Computed values

Task: estimate the DFT-PBEsol result for CaNbNO2 [I4cm] (remark: doubtful).
Answer: electron effective mass 0.56 m_e

Q: What does DFT-PBEsol give for SnMgCs₂Cl₆ [Fm3̄m]?
A: The elastic constant C44 is 10.47 GPa, the Poisson's ratio (Hill average) is 0.297, the longitudinal speed of sound in a polycrystal is 3.760 km/s, the transverse speed of sound in a polycrystal is 2.019 km/s and the elastic Debye temperature is 217.9 K.

Task: estimate the r2SCAN+D3(BJ) result for NbRbF₃ [Pm3̄m] (remark: doubtful: the cells may be in different spin or electronic states, so their differences needn't come from the stated change).
Answer: volume 16.0 Å³/atom

Task: estimate the DFT (r2SCAN) result for PbB₂Se₄ [I422].
Answer: formation energy -0.31 eV/atom

Q: What does r2SCAN+D3(BJ) give for POFCl₂ [P2₁/c] (at 2 GPa)?
A: The volume is 18.5 Å³/atom.

Task: estimate the TM result for PtFe₅ [Cmmm].
Answer: magnetic moment 2.30 μB/atom

Q: What does PET-OMat-S (machine-learned potential) give for Ag2Pt3Zn [P4/mmm] (remark: without LO-TO splitting)?
A: The highest zone-center phonon is 207 cm-1.

Q: What does vdW-DF-cx give for B₅N₂P₂As [I4̄m2] (-2% uniaxial strain along [001])?
A: The theoretical smallest direct gap is 0.252 eV.

Q: What does hybrid DFT (HSE06) give for InP [I4/m] (at 1 GPa)?
A: The density of states within about 0.2 eV of the Fermi level is 0.391 states/eV per atom.

Task: estimate the DFT-PBEsol result for HgZr₂ScN [P4/mmm].
Answer: volume 17.3 Å³/atom

Q: What does PET-OMat-S (machine-learned potential) give for Ga₃Co₄Ge [P4/mmm] (-0.5% uniaxial strain along [110])?
A: The lowest optical phonon at the zone centre (negative if imaginary) is 72.28 cm⁻¹.

Q: What does DFT (r2SCAN) give for ZnHg₂SeTe₂ [Imm2] (at 3 GPa)?
A: The volume is 29.3 Å³/atom.

Q: What does HISS give for D03 Mn₃Si (remark: doubtful; without LO-TO splitting)?
A: The highest zone-center phonon is 247 cm-1.

Task: estimate the DFT (r2SCAN) result for Ag2SnCdCl6 [R3].
Answer: volume 25.6 Å³/atom

Q: What does DFT-PBEsol give for In₄Ag₃CdSr₄ [Pm]?
A: The theoretical band gap is 0.00 eV.

Q: What does DFT-PBEsol give for Pt₄YMg [F4̄3m]?
A: The density of states within about 0.2 eV of the Fermi level is 0.436 states/eV per atom, the shear modulus (Hill average) is 76.27 GPa, the Young's modulus (Hill average) is 200.7 GPa, the elastic constant C11 is 260.2 GPa, the elastic constant C12 is 142.6 GPa and the elastic constant C44 is 90.75 GPa.

Task: estimate the PBEsol+SOC result for FeO [Cmcm].
Answer: density of states within about 0.4 eV of the Fermi level 0.716 states/eV per atom, largest spin moment on one atom 3.320 μB and largest orbital moment on one atom, in size 0.064 μB
When FeO (Fm-3m) is measured, the ordered moment is 4.03 μB (for Fe, for the composition Fe₀.₉₉O, at 8 K, by neutron diffraction, on a powder).

Q: What does hybrid DFT (HSE06) give for PtLi₂Cs₂O₄ [C2/m]?
A: The theoretical smallest direct gap is 2.622 eV.

Q: What does HISS give for TlLi₃ [Fm3̄m] (+0.5% biaxial strain in the (111) plane)?
A: The lowest optical phonon at the zone centre (negative if imaginary) is 180.8 cm⁻¹.

Q: What does DFT (r2SCAN) give for Al₉NbTa₂ [Fmmm] (remark: doubtful)?
A: The resistivity at 300 K is 24.7 μΩ cm.

Q: What does DFT-PBEsol give for Ge3Si [P-4m2] (+1.5% uniaxial strain along [001])?
A: The volume is 22.1 Å³/atom.

Q: What does optB86b-vdW+U give for Cu₂CdSiS₄ [Pmn2₁] (on the lattice of MnCu2SiS4)?
A: The theoretical smallest direct gap is 1.661 eV.
Experiment gives unstrained Cu2CdSiS4 (orthorhombic, Pmn21) a band gap of 2.45 eV.

Task: estimate the vdW-DF-cx result for TiPdAu [I4mm] (-1.5% biaxial strain in the (110) plane).
Answer: lowest optical phonon at the zone centre (negative if imaginary) 131.3 cm⁻¹

Task: estimate the DFT-PBEsol result for InBPSb [R3m] (-1% uniaxial strain along [0001]).
Answer: energy relative to the unstrained cell 1.238 meV/atom and uniaxial stress, positive in tension -1.725 GPa

Q: What does DFT (r2SCAN) give for Mg₂Cu₄SiGeS₈ [Pm]?
A: The formation energy is -0.80 eV/atom.

Q: What does SCAN give for Mg2PdH4 [I4/mmm]?
A: The volume is 8.9 Å³/atom.

Task: estimate the DFT-PBEsol result for Mo₅Sc [C2/m] (at 12 GPa).
Answer: volume 15.1 Å³/atom

Q: What does PET-OMat-S (machine-learned potential) give for AlCr [Cmcm]?
A: The volume is 13.6 Å³/atom.

Q: What does hybrid DFT (HSE06) give for LiNbCu4 [F-43m]?
A: The theoretical band gap is 0.00 eV.

Task: estimate the DFT (r2SCAN) result for SnAu₇ [Fm3̄m] (on the lattice of Pt7Sn).
Answer: mean distance to the nearest neighbour 2.816 Å and mean distance from the Au site to its 12 nearest neighbours 2.816 Å

Q: What does hybrid DFT (HSE06) give for Cs2Na3H5 [C2/m]?
A: The lowest optical phonon at the zone centre (negative if imaginary) is 44.87 cm⁻¹.

Q: What does hybrid DFT (HSE06) give for WTi₃Zr₂C₆ [P4/mmm]?
A: The density of states within about 0.4 eV of the Fermi level is 0.230 states/eV per atom.